{"compound": "alpha-CdSO4", "space_group": "Pmn21", "system": "(100) surface, 13.0 Å film", "method": "r²SCANh+D4", "computed band gap [eV]": 4.6}
{"compound": "GeSb₂SeTe₃", "space_group": "R3m, #160", "method": "HSE06", "computed band gap [eV]": 0.5}
{"compound": "PtAu₅(100)", "space_group": "C2/m, #12", "system": "d_slab = 14.2 Å", "method": "PBE", "computed band gap [eV]": 0.0}
{"compound": "Mn₃Pd₃SiGe₂", "space_group": "P6̄2m, #189", "method": "r2SCAN", "computed band gap [eV]": 0.0}
{"compound": "ZrCl₄", "space_group": "P2/c, #13", "method": "r²SCAN+rVV10", "computed band gap [eV]": 4.0}
{"compound": "MoSi2-type Ti₂Pd(100)", "space_group": "I4/mmm, #139", "system": "d_slab = 7.7 Å", "method": "AM05", "computed band gap [eV]": 0.0}
{"compound": "GaAlS₃", "space_group": "C2/m, #12", "method": "PBEsol+D3", "computed band gap [eV]": 0.8}
{"compound": "chalcopyrite MgGeP₂", "measured": "MgGeP2 (sphalerite, F-43m): band gap = 2.0 eV", "method": "HSE06@PBE", "computed band gap [eV]": 2.1}
{"compound": "cubic CoGe", "measured": "band gap = 0 eV (metallic, no gap)", "method": "r²SCAN0", "computed band gap [eV]": 0.0}
{"compound": "TaPbSe₂", "space_group": "P6̄m2, #187", "measured": "band gap = 0 eV (a metal, no gap)", "method": "PBEsol", "computed band gap [eV]": 0.0}
{"compound": "GaAlNP", "space_group": "Pmc2₁, #26", "method": "GW (G0W0@PBE)", "computed band gap [eV]": 1.7}
{"compound": "tetragonal BaO₂(001)", "system": "d_slab = 13.8 Å", "method": "PW91", "computed band gap [eV]": 2.5}